Simulation summary

When Sn₂In₃PtY₃ (No. 189) is calculated with DFT-r2SCAN, the theoretical VBM–CBM gap is 0.00 eV.

We ran DFT-HSE06 on AlInAsSb (No. 156) and found that its theoretical VBM–CBM gap is 0.36 eV.

When the (112̄0) face of PbLaSbO₆ (No. 149) (d_slab = 8.2 Å) is calculated with DFT-HSE06, the theoretical VBM–CBM gap is 3.10 eV.

We ran rVV10 on a sheet of LuOBr (No. 166) (1 layer thick) and found that its theoretical VBM–CBM gap is 3.66 eV.

We ran SG4 on a sheet of Bi₂Sb₄SeTe₈ (No. 12) (1 layer thick) and found that its theoretical VBM–CBM gap is 0.56 eV.

We ran HISS on the (100) face of NiRb₂Cl₅ (No. 107) (d_slab = 17.6 Å) and found that its theoretical VBM–CBM gap is 1.99 eV.

We ran DFT-PBEsol on the (101̄0) face of AlMn₃Nb₂ (No. 194) (d_slab = 4.2 Å) and found that its theoretical VBM–CBM gap is 0.00 eV.

We ran DFT-HSE06 on the (110) surface of VN (I41md) (4.7 Å film) and found that its theoretical VBM–CBM gap is 0.81 eV. When bulk VN (NaCl type, Fm-3m) is measured, the band gap is 0 eV (a metal, no gap).

When the (112̄0) face of Ga₂In₃P₄Sb (No. 160) (d_slab = 6.2 Å) is calculated with DFT-HSE06, the theoretical VBM–CBM gap is 1.04 eV.

When Pb₃Y (No. 221) is calculated with DFT-r2SCAN, the theoretical VBM–CBM gap is 0.00 eV. When it is measured, the band gap is 0 eV (L1_2, a metal, no gap).

When a (10-10) film of Ti2Sn (about 8 Å thick, with Ga for the outermost Sn) is calculated with DFT-r2SCAN, the theoretical VBM–CBM gap is 0.00 eV.

When AlGa₂Ag₃Se₆ (No. 82) is calculated with DFT-HSE06, the theoretical VBM–CBM gap is 1.69 eV.

We ran HISS on the (110) surface of HfTiCu (P4/mmm) (8.6 Å film) and found that its theoretical VBM–CBM gap is 0.00 eV.

We ran HISS on the (110) face of wolframite-type MoMgO₄ (No. 13) (d_slab = 10.9 Å) and found that its theoretical VBM–CBM gap is 4.95 eV. When MoMgO4 (C2/m) is measured, the optical gap is 4.97 eV (the energy at which the edge's Urbach tails converge, from 100 to 500 K, by optical absorption, on a single crystal).

We ran TASK on BeCuGaSe3 (Cm) and found that its theoretical VBM–CBM gap is 1.54 eV.

We ran DFT-HSE06 on Sc₆Se₂Te₃S (No. 5) and found that its theoretical VBM–CBM gap is 0.23 eV.

When the (101) face of BiAu₃Mg₂ (No. 123) (d_slab = 12.7 Å) is calculated with optB88-vdW, the theoretical VBM–CBM gap is 0.00 eV.

We ran r2SCAN+D3(BJ) on Be₇MgC₄ (No. 215) and found that its theoretical VBM–CBM gap is 1.33 eV.

We ran DFT-PBEsol on the (11-20) surface of CoPt2Ni4 (R3m) (3.9 Å film) and found that its theoretical VBM–CBM gap is 0.00 eV.

When a (010) film of CaZrO3 (about 10 Å thick (on the ordered crystal's own axes), with Sr for the outermost Ca) is calculated with HISS, the theoretical VBM–CBM gap is 2.71 eV.

We ran DFT (LDA) on the (001) surface of CsC2N5 (C2/c) (15.0 Å film) and found that its theoretical VBM–CBM gap is 4.15 eV.

We ran vdW-DF-C09 on the (001) face of PtMg₂Sr (No. 63) (d_slab = 8.1 Å) and found that its theoretical VBM–CBM gap is 0.00 eV.

When Sn₂Li₄SO₅ (No. 8) is calculated with DFT-HSE06, the theoretical VBM–CBM gap is 3.46 eV.

We ran DFT-r2SCAN on NiSrF₄ (No. 36) (remark: not the ground state) and found that its theoretical VBM–CBM gap is 2.79 eV.